First-principles data

Q: What does GGA-PBEsol give for Pb₃HfSn₂O₉ [Cmmm]?
A: The cell volume per atom is 13.7 Å³ per atom.

Q: What does GGA-PBE give for Pb2SrTi3O9 [Cmmm] (at 4 GPa)?
A: The cell volume per atom is 12.1 Å³ per atom.

Task: estimate the EAM (force field) result for Fe₂PtPd [Cmmm] (at 6 GPa).
Answer: cell volume per atom 12.6 Å³ per atom

Task: estimate the MACE-MPA-0 (machine-learned potential) result for spinel magnesium thioaluminate (+0.5% equibiaxial strain in (001)).
Answer: cell volume per atom 19.2 Å³ per atom
Measurements on unstrained MgAl2S4 (Pnma) find a volume of 19.10 Å³/atom (diffraction).

Task: estimate the rev-vdW-DF2 result for TaWCN [Pmm2] (+1.5% uniaxial strain along [001]).
Answer: cell volume per atom 10.7 Å³ per atom

Task: estimate the GGA-PBEsol result for ordered CdSe₀.₅S₀.₅ [P4̄m2] ([100] axis strained uniaxially by +1%).
Answer: cell volume per atom 26.5 Å³ per atom

Q: What does PET-OMat-S (machine-learned potential) give for ordered Cd₀.₂₅Zn₀.₇₅O [P4̄m2]?
A: The cell volume per atom is 13.4 Å³ per atom.

Q: What does GGA-PBE give for gold?
A: The cell volume per atom is 17.9 Å³ per atom.
In experiments on Au (Fm-3m), the volume is 16.96 Å³/atom (diffraction).

Task: estimate the RPBE result for HfZrWC [P6̄m2].
Answer: cell volume per atom 16.8 Å³ per atom

Q: What does GGA-PBE give for Ca3Mn2Zn2As4 [C2/m]?
A: The cell volume per atom is 21.8 Å³ per atom.

Q: What does r²SCAN give for ordered In₀.₅Ga₀.₅N [P6̄m2]?
A: The cell volume per atom is 13.2 Å³ per atom.

Q: What does MACE-MPA-0 (machine-learned potential) give for ordered Mg₀.₈Cd₀.₂O [I4/m]?
A: The cell volume per atom is 10.5 Å³ per atom.

Q: What does LDA give for HfZrS2Se2 [P-3m1] (+3% uniaxial strain along [1-100])?
A: The cell volume per atom is 22.6 Å³ per atom.

Task: estimate the GGA-PBEsol result for Pd3In2PCl [R3m] (at 5 GPa).
Answer: cell volume per atom 17.6 Å³ per atom

Task: estimate the LDA result for orthorhombic germanium(II) sulfide [Pnma].
Answer: cell volume per atom 18.9 Å³ per atom
In experiments on GeS (Pnma), the volume is 20.54 Å³/atom (diffraction).

Task: estimate the SevenNet-0 (machine-learned potential) result for MgZnNI [R3m].
Answer: cell volume per atom 18.0 Å³ per atom

Task: estimate the GGA-PBE result for Sr₂SnNbO₆ [P4/mmm].
Answer: cell volume per atom 14.0 Å³ per atom

Task: estimate the GGA-PBEsol result for ordered Ga₀.₅Al₀.₅As₀.₅Sb₀.₅ [R3m] (+1.5% equibiaxial strain in (0001)).
Answer: cell volume per atom 26.3 Å³ per atom

Q: What does PBE+U give for Rb3Fe2ZnF9 [P63/mmc]?
A: The cell volume per atom is 15.7 Å³ per atom.

Task: estimate the MS2 result for ordered Sc₀.₂₅In₀.₇₅N [P4̄3m].
Answer: cell volume per atom 15.2 Å³ per atom

Task: estimate the SevenNet-0 (machine-learned potential) result for diniobium pentoxide [I4/mmm].
Answer: cell volume per atom 19.7 Å³ per atom
As measured, Nb2O5 (C2/c) has a volume of 11.91 Å³/atom (diffraction).

Q: What does LDA give for HfNi₁₂Ga₃ [P4/mmm]?
A: The cell volume per atom is 11.0 Å³ per atom.

Q: What does LDA give for La2ZnTiO6 [R-3]?
A: The cell volume per atom is 11.9 Å³ per atom.
When La2ZnTiO6 (P21/c) is measured, the volume is 12.33 Å³/atom (diffraction).

Q: What does PET-OMat-S+D3(BJ) (machine-learned potential) give for ordered W₀.₅Mo₀.₅Te₂ [Cm] (at 3 GPa)?
A: The cell volume per atom is 23.2 Å³ per atom.